DFT results

SrCd in Pm-3m / r²SCAN / bulk modulus B_0 27 GPa
nickeline (NiAs), (11-20) surface, no spin / r²SCAN / surface formation energy 0.93 J/m²
monoclinic TiNb₂C₃ in No. 12 / r²SCAN / net magnetic moment μ 0.00 μ_B/atom
Ba2ZrSnO6 in Fm-3m / derived from HSE06, and from the study of self-trapping (r2SCAN, with the carrier's self-interaction removed), with any spin-orbit correction / calculated self-trapped electron level above the VBM (any SOC correction included in the gap) 4.05 eV
Ge5Te6 in R-3m / r2SCAN+rVV10 / formation energy -0.04 eV per atom
monoclinic Y₄Co₄Ga in No. 12 / r²SCAN (remark: the magnetic order is undecided) / largest atomic magnetic moment 1.39 Bohr magnetons / magnetisation μ_0M 0.22 T / magnitude of the spin polarisation of the Fermi-level density of states 3 % / energetic preference for ferromagnetism over the lowest-lying alternative ordering 0.0 meV per magnetic atom
tetragonal Nd₂Te in No. 139 / r2SCAN+rVV10 / formation energy -1.16 eV per atom
monoclinic Cu₅Si₂S₇ in No. 9 / r²SCAN / atomic volume 17.4 A^3/atom; vs experiment: volume 17.54 Å³/atom (diffraction)
monoclinic Ba₅Co₄MnO₁₄ in No. 4 / r2SCAN+U (remark: the magnetic order is undecided) / net magnetic moment μ 0.29 μ_B/atom
tetragonal Ag₃CuS₂ in No. 88 / a calculation of effective masses (r2SCAN on HSE06's structure, without spin-orbit coupling) / electron DOS mass 0.44 m_0 / density of states effective mass of holes m_dh 6.27 m_0 / mean hole effective mass m_h* 1.46 m_0 / smallest vertical gap to the next band up among states near the conduction band edge 0.18 eV / electron effective mass in the lightest direction 0.43 m_0 / effective electron mass m_n* in the direction of largest mass 0.49 m_0
Ba24Sr11ScO36 in Pmm2 / r2SCAN0 / net magnetic moment μ 0.00 μ_B/atom
(101) tetragonal Ag₁₆BiGa₇B₈S₃₂ surface in No. 82 / r²SCAN / surface formation energy 0.40 J/m²
tetragonal Ce₃Ta₂N₆ in No. 139 / r²SCAN (remark: the magnetic order is undecided) / largest atomic magnetic moment 0.91 Bohr magnetons / magnetisation μ_0M 0.22 T / magnitude of the spin polarisation of the Fermi-level density of states 59 % / energetic preference for ferromagnetism over the lowest-lying alternative ordering 1 meV per magnetic atom
rhombohedral Zr₃Co₈Cu in No. 160 / r²SCAN / largest atomic magnetic moment 1.70 Bohr magnetons / magnetisation μ_0M 0.70 T / magnitude of the spin polarisation of the Fermi-level density of states 49 % / energetic preference for ferromagnetism over the lowest-lying alternative ordering 13 meV per magnetic atom
triclinic Li₃NiMn₃O₈ in No. 2 / r2SCAN+U / formation energy -1.98 eV per atom
Zr3Ru4In in R-3m, (01-18) surface / r²SCAN / WF 4.26 eV